Simulation summary

MnNb2Zr in P4/mmm, +3% [110] uniaxial strain; r2SCAN; V/N 17.4 Å³/atom
Cu2YO4 in I41/a, (001) in-plane biaxial strain of +1.5%; r2SCAN; V/N 11.1 Å³/atom
CrNb5 in Cmmm; r2SCAN; V/N 16.9 Å³/atom
D019 Co3Mo, -1% [1-100] uniaxial strain; PBEsol; V/N 11.0 Å³/atom [experimental value: unstrained Co3Mo (P63/mmc): volume 11.69 Å³/atom (diffraction)]